* CrZrAs2 (P-3m1): r2SCAN meta-GGA volume 18.8 Å³/atom
* HgZn3STe3 (R3m): Stillinger-Weber (force field) volume 27.1 Å³/atom
* Br6F3Lu2Y (#12), -1% axial strain in the [001] direction: optB88-vdW volume 27.5 Å³/atom
* W2Si3C5 (R3m): HSE12 volume 11.2 Å³/atom
* Nb5In (P4/mmm), +2.4% biaxial strain in the (001) plane: HSE06 hybrid DFT volume 18.9 Å³/atom
* C5GeSi5Sn (#156), +0.8% equibiaxial strain in (0001): r2SCAN meta-GGA volume 12.8 Å³/atom
* ordered Zr0.5Ti0.5PtSi (#115): DFT (PBEsol) volume 17.6 Å³/atom
* ordered Sn0.8Ge0.2Se (#166): DFT (PBEsol) volume 25.3 Å³/atom
* ordered InSe0.75S0.25 (#8): HSE06+D3(BJ) volume 27.4 Å³/atom
* Sr2N2Cl (C2/c): HSE06 hybrid DFT volume 20.0 Å³/atom
* gadolinium pyrosilicate (Gd2Si2O7) (#12), under 10 GPa pressure: DFT (PBEsol) volume 12.4 Å³/atom; vs measured: Gd2Si2O7 (P-1) at ambient pressure: volume 12.29 Å³/atom (diffraction)
* CIrLaSi (#129): DFT (PBEsol) volume 16.9 Å³/atom
* BGaP2 (#156): DFT (PBEsol) volume 15.6 Å³/atom
* F6KLiPd (#149): SevenNet-0 (machine-learned potential) volume 15.7 Å³/atom
* As2Ga7P3Sb2 (#160): r2SCAN0+SOC volume 23.0 Å³/atom
* PtSe3TeZr (#156): DFT-LDA volume 22.7 Å³/atom
* As2B3Sb (#44), +3% axial strain in the [010] direction: DFT-LDA volume 15.0 Å³/atom
* Fe3Ge3HfRu3Ti2 (#44): DFT (PBEsol) volume 13.1 Å³/atom
* hexagonal CoGeMn (#194): r2SCAN meta-GGA volume 12.7 Å³/atom
* Zr3RhCu2Al3 (P-62m): rMS-RPBEl volume 16.9 Å³/atom
* BaGe2Ir (#166): DFT-LDA volume 21.9 Å³/atom
* ordered Rb0.75K0.25I (#65): r2SCAN meta-GGA volume 49.2 Å³/atom
* ordered Hg0.6Zn0.4Te (#119), -2.4% axial strain in the [001] direction: PET-OMAD-S+D3(BJ) (machine-learned potential) volume 30.5 Å³/atom
* MoO3 (P63): DFT (PBEsol) volume 12.1 Å³/atom; vs measured: MoO3 (Pnma): volume 12.69 Å³/atom (diffraction)
* chalcopyrite copper aluminum diselenide: HSE06 hybrid DFT volume 21.9 Å³/atom; vs measured: volume 21.54 Å³/atom (diffraction)
* AlGa2NP2 (#119), -3% axial strain in the [001] direction: PET-OMAD-S+D3(BJ) (machine-learned potential) volume 16.4 Å³/atom
* IrPt4RuSc6 (#12): HSE06 hybrid DFT volume 17.2 Å³/atom
* gallium (Ga) (#63), under 9 GPa pressure: r2SCAN meta-GGA volume 16.2 Å³/atom; vs measured: Ga (Cmcm) at ambient pressure: volume 18.68 Å³/atom (257 K, diffraction)
* MgHfN2 (I41/amd): PET-OMat-S (machine-learned potential) volume 11.3 Å³/atom
* ordered CuIn0.5Ga0.5Te2 (#121): r2SCAN+D3(BJ)-ATM volume 28.4 Å³/atom
* Br2Cu2HgI2 (#1): PET-OMat-S (machine-learned potential) volume 32.0 Å³/atom
* Ni6SnTa (#123): HISS volume 12.0 Å³/atom